tetragonal CuHg₂AlS₄ (I4̄)
functional: HSE06
unit-cell parameter a: 5.633 angstrom
c-axis lattice parameter: 11.07 angstrom
ρ: 5.860 g/cm^3
average nearest-neighbor distance: 2.351 angstrom

orthorhombic Y₂Co₂Ga (Immm)
functional: r²SCAN
unit-cell parameter a: 4.065 angstrom
cell length b: 5.363 angstrom
c-axis lattice parameter: 8.312 angstrom
ρ: 6.697 g/cm^3
average nearest-neighbor distance: 2.567 angstrom
average distance between Ga and its 4 nearest neighbours: 2.560 angstrom
experimental value: a = 4.105, b = 5.382, c = 8.457 Å (single-crystal and powder diffraction, on the paper's own axes)